Computed values

SrMg3SnN4 in Cm, (001) in-plane biaxial strain of +1.5% by rMS-RPBEl → cell volume per atom 14.8 Å3/atom
NbNi2Si2 in I4/mmm by AM05 → cell volume per atom 12.6 Å3/atom
Ru2PdSi2 in P4/mbm by GAM → cell volume per atom 13.0 Å3/atom
RbZnLuBr6 in P312 by PBEsol+D3(BJ) → cell volume per atom 32.3 Å3/atom
Ta2MoZn in P4/mmm by LDA → cell volume per atom 15.7 Å3/atom
YZnSn2 in P4/nmm, (001) in-plane biaxial strain of -1% by r2SCAN → cell volume per atom 23.0 Å3/atom
TiMo3 in Cmcm by PET-OMat-S (machine-learned potential) → cell volume per atom 15.7 Å3/atom
TiSiC2 in R3m, (0001) in-plane biaxial strain of +1% by rev-vdW-DF2 → cell volume per atom 11.9 Å3/atom
SrAg2PtGe in I4mm by HSE06 → cell volume per atom 21.5 Å3/atom
Na2CaCd2Te4 in C2/m by r2SCAN → cell volume per atom 32.7 Å3/atom
BePb2Zn2Te5 in R3m by HISS → cell volume per atom 32.9 Å3/atom
MgMo2O4 in Fd-3m by PET-MAD-S 1.6 (machine-learned potential) → cell volume per atom 11.1 Å3/atom
HfScB4 in P6/mmm, superlattice with a 1 + 1 repeat by PBEsol+SOC → cell volume per atom 9.8 Å3/atom
TaNb3C2Sb2 in P3m1 by HSE06 → cell volume per atom 15.7 Å3/atom
AgIn2Sb in Cm by PET-OMAD-S (machine-learned potential) → cell volume per atom 23.6 Å3/atom
Sr2PtCu in R3m by HSE06 → cell volume per atom 32.7 Å3/atom
TaAu5 in C2/m, (001) in-plane biaxial strain of +3% by LDA → cell volume per atom 17.1 Å3/atom
K4BeBi2 in R-3m by r2SCAN → cell volume per atom 42.5 Å3/atom
Te2Se in P6_3mc, under an applied pressure of 6 GPa by BEEF-vdW → cell volume per atom 27.6 Å3/atom
Ti4SiC2S in P-6m2 by BEEF-vdW → cell volume per atom 12.8 Å3/atom
Sr2Zn2In2CdGa3 in C2 by PBEsol → cell volume per atom 22.5 Å3/atom
WPd4 in I4/m by PBEsol → cell volume per atom 14.5 Å3/atom
In3BN3P in P3m1, (11-20) in-plane biaxial strain of +2% by N12 → cell volume per atom 14.9 Å3/atom
Fe5Ni3 in R32 by r2SCAN+rVV10 → cell volume per atom 11.5 Å3/atom
zincblende cadmium sulphide by PET-MAD-S 1.6 (machine-learned potential) → cell volume per atom 25.4 Å3/atom [experiment: volume 24.81 Å³/atom (diffraction)]
Sc2Al2BiSb in I4mm by PET-OMat-S (machine-learned potential) → cell volume per atom 22.8 Å3/atom
PdAuCuZn in Pmmm by rMS-RPBEl → cell volume per atom 14.2 Å3/atom
B2 CoHf by r2SCAN+rVV10 → cell volume per atom 15.7 Å3/atom [experiment: volume 15.84 Å³/atom (diffraction)]
Pt2PdB in Imma by HSE12s → cell volume per atom 13.6 Å3/atom
In3Al2P2As3 in R3m, -0.5% biaxial strain in the (0001) plane by PET-OMat-S+D3(BJ) (machine-learned potential) → cell volume per atom 24.8 Å3/atom
HfTiSe2Te2 in P2/m by optB88-vdW → cell volume per atom 27.4 Å3/atom
HfTi2GeO8 in Cmmm by r2SCAN → cell volume per atom 10.7 Å3/atom